TmH2 (Fm-3m): theory against experiment

Volume: calculated: GGA-PBEsol 10.59 Å³/atom; r²SCAN 10.78 Å³/atom | measured: 10.99 Å³/atom (diffraction)
Formation energy: calculated: r²SCAN -0.807 eV/atom; GGA-PBEsol -0.778 eV/atom | measured: -53.8 kcal/mol, or -0.778 eV/atom (formation enthalpy, from dissociation pressures)
Density: calculated: GGA-PBEsol 8.94 g/cm³; r²SCAN 8.78 g/cm³ | measured: 8.61 g/cm³ (fluorite)